r2SCAN+U gives CrIn3F6 (space group No. 148) a volume of 16 Å³ per atom. r2SCAN+U predicts that Ca3Ge3Mo2O12 (space group No. 230) has a volume of 12 Å³ per atom. r2SCAN+rVV10 predicts that Sc3Sb2Te (space group No. 194) has a volume of 25 Å³ per atom. r2SCAN+rVV10 gives AgTlI2 (space group No. 140) a volume of 33 Å³ per atom. When it is measured, the volume is 33.30 Å³/atom (diffraction). r2SCAN+U gives NaYNiWO6 (space group P21) a volume of 11 Å³ per atom. In experiments on NaYNiWO6 (P21), the volume is 11.32 Å³/atom (300 K, diffraction). r2SCAN predicts that Ag2SrSiS4 (space group No. 23) has a volume of 22 Å³ per atom. r2SCAN predicts that CdBaPF (space group No. 129) has a volume of 23 Å³ per atom. r2SCAN predicts that Sc4Co7Ge6 (space group Im-3m) has a volume of 14 Å³ per atom. r2SCAN+U predicts that PtFeMg2O6 (space group No. 146) has a volume of 10 Å³ per atom. r2SCAN predicts that olivine ZnTm2S4 has a volume of 23 Å³ per atom. As measured, it has a volume of 23.21 Å³/atom (diffraction). r2SCAN gives hexagonal FeGe (space group P6/mmm) a volume of 15 Å³ per atom. In the lab, FeGe (P213) shows a volume of 12.89 Å³/atom (diffraction). r2SCAN+rVV10 predicts that Ba(OH)Cl·2H2O (space group No. 129) has a volume of 11 Å³ per atom. r2SCAN gives Ga2InN3 (space group No. 36) a volume of 13 Å³ per atom. r2SCAN+U predicts that KNiH9C2O10 (space group No. 2) has a volume of 9 Å³ per atom. r2SCAN+rVV10 gives Ba2P7Cl (space group No. 11) a volume of 25 Å³ per atom. In the lab, it shows a volume of 25.27 Å³/atom (diffraction). r2SCAN+U+rVV10 predicts that α-cobalt iodide (space group No. 164) has a volume of 31 Å³ per atom. r2SCAN+U gives Ba2CoUO6 (space group Fm-3m) a volume of 15 Å³ per atom. r2SCAN gives La3Ga5O12 (space group Ia-3d) a volume of 13 Å³ per atom. r2SCAN+rVV10 predicts that Rh2Rb3Br9 (space group No. 194) has a volume of 30 Å³ per atom. r2SCAN+rVV10 gives MoCrSe4 (space group No. 187) a volume of 21 Å³ per atom. r2SCAN gives Ag3RuSc10 (space group No. 194) a volume of 22 Å³ per atom. r2SCAN+rVV10 predicts that Sb2SiTe4 (space group No. 166) has a volume of 30 Å³ per atom. r2SCAN+rVV10 predicts that 2H-niobium disulfide has a volume of 20 Å³ per atom. r2SCAN gives EuSr2SbO6 (space group No. 14) a volume of 14 Å³ per atom.